[PBEsol] cubic beryllium telluride [#216], Cr dopant on a Be site, 1 in every 27 substituted: theoretical widest gap near the Fermi level = 0.963 eV, theoretical gap between filled and empty levels = 0.000 eV [experiment: undoped BeTe (zinc blende, F-43m): band gap = 2.8 eV (300 K, indirect, optical reflection)]
[HISS] InSbSe3, Ti dopant on an In site in a sheet, 1 in every 4 substituted: theoretical widest gap near the Fermi level = 1.045 eV, theoretical gap between filled and empty levels = 1.045 eV, net spin moment of the cell = 1 μB, largest spin moment on one atom = 0.931 μB
[HSE12] triclinic Al3InB2As6 [#1]: theoretical widest gap near the Fermi level = 0.858 eV, theoretical gap between filled and empty levels = 0.858 eV
[PBEsol] tetragonal AlGa2InAs4 [#82], neutral vacant In site, 40-site supercell: theoretical widest gap near the Fermi level = 0.553 eV, theoretical gap between filled and empty levels = 0.000 eV
[MN15] Mg4Al8Ti4SO23 [P1]: theoretical widest gap near the Fermi level = 5.736 eV, theoretical gap between filled and empty levels = 5.736 eV
[HSE06] Ba5Ta4O15 [P-3m1], Br substituting for O (site 3 of 3), 1 in 15: theoretical widest gap near the Fermi level = 3.974 eV, theoretical gap between filled and empty levels = 0.000 eV [experiment: undoped Ba5Ta4O15 (P-3m1): band gap = 3.98 eV (powder, UV-vis diffuse reflectance)]
[HSE06] monoclinic AlGa2PSb2 [#8], Te dopant on a Sb site, 1 in every 10 substituted: theoretical widest gap near the Fermi level = 1.262 eV, theoretical gap between filled and empty levels = 0.000 eV
[HSE06] triclinic sodium hexatitanate [#2]: theoretical widest gap near the Fermi level = 4.652 eV, theoretical gap between filled and empty levels = 4.652 eV [experiment: Na2Ti6O13 (C2/m): band gap = 3.5 eV (powder)]
[TM] Hg3Zn5Te8 [Cm]: theoretical widest gap near the Fermi level = 0.520 eV, theoretical gap between filled and empty levels = 0.520 eV
[HSE06] rhombohedral BiLaO3 [#148]: theoretical widest gap near the Fermi level = 4.283 eV, theoretical gap between filled and empty levels = 4.283 eV
[HSE06] monoclinic Zn7MgS5Se3 [#8], neutral vacant S site (site 5 of 5), 32-site supercell: theoretical widest gap near the Fermi level = 2.332 eV, theoretical gap between filled and empty levels = 2.332 eV
[HSE06] MgCd2Zn3Te6 [Pmm2], neutral Te vacancy (site 4 of 6), 24-atom cell: theoretical widest gap near the Fermi level = 1.821 eV, theoretical gap between filled and empty levels = 1.821 eV
[DD-RSH-CAM] monoclinic Mn2Cl2BrI [#8], neutral Br-on-I antisite defect, 24-site supercell: theoretical widest gap near the Fermi level = 4.610 eV, theoretical gap between filled and empty levels = 4.610 eV, net spin moment of the cell = 0.000 μB, largest spin moment on one atom = 4.719 μB
[HSE06] trigonal zinc oxide [#156], neutral interstitial H, 30-site supercell: theoretical widest gap near the Fermi level = 1.960 eV, theoretical gap between filled and empty levels = 0.000 eV [experiment: undoped ZnO (hexagonal): band gap = 3.3 eV (298 K, direct, approximate)]
[HSE06] monoclinic Zn2MgO3 [#6]: theoretical widest gap near the Fermi level = 3.114 eV, theoretical gap between filled and empty levels = 3.114 eV [experiment: Zn2MgO3 (alloy, P63mc): band gap = 3.99 eV (film, optical transmission)]
[HSE12] chalcopyrite CdGeP2 [I-42d]: theoretical widest gap near the Fermi level = 1.986 eV, theoretical gap between filled and empty levels = 1.986 eV [experiment: band gap = 1.8 eV (0 K)]